How well do first-principles methods describe C6H15Cl3N3P3 (P-1)?

Volume
- calculated, r2SCAN+rVV10: 11.14 Å³/atom
- lab: 11.81 Å³/atom (180 K, diffraction)